Calculations on HgPt3O6 (space group Cmmm) with r2SCANh yield an atomic volume of 11.8 Å³/atom. Calculations on Sm(CO3)(OH) (space group P212121) with r2SCAN+rVV10 yield an atomic volume of 10.3 Å³/atom. Calculations on Hg₃TeS₂ (space group Fdd2) with r2SCAN+rVV10 yield an atomic volume of 28.4 Å³/atom. With r2SCAN+rVV10, we obtain for Cd₃SeS₂ (space group Fdd2) an atomic volume of 26.1 Å³/atom. Measurements on SnZnAs2 (I-42d) find a volume of 25.04 Å³/atom (diffraction). With DFT (r2SCAN), we obtain for chalcopyrite SnZnAs₂ an atomic volume of 25.3 Å³/atom. With DFT (r2SCAN), we obtain for LiGdCuTe4 (space group P4/nmm) an atomic volume of 27.0 Å³/atom. As measured, NaNbSe2 (P63/mmc) has a volume of 20.10 Å³/atom (diffraction). Calculations on NaNbSe2 (space group P63/mmc) with r2SCAN+rVV10 yield an atomic volume of 20.1 Å³/atom. In experiments on BaAl2Ge2 (Pnma), the volume is 23.98 Å³/atom (diffraction). With r2SCAN+rVV10, we obtain for BaAl2Ge2 (space group Pnma) an atomic volume of 23.9 Å³/atom. With hybrid DFT (HSE06), we obtain for Ga₂Ag₂TeSe₃ (space group C2) an atomic volume of 26.5 Å³/atom. Calculations on SnRhLa₃ (space group Pnma) with DFT (r2SCAN) yield an atomic volume of 30.7 Å³/atom. Calculations on BaCdC₂O₆ (space group R-3) with r2SCANh yield an atomic volume of 13.8 Å³/atom. With DFT (r2SCAN), we obtain for InYTe₃ (space group Ama2) an atomic volume of 39.9 Å³/atom.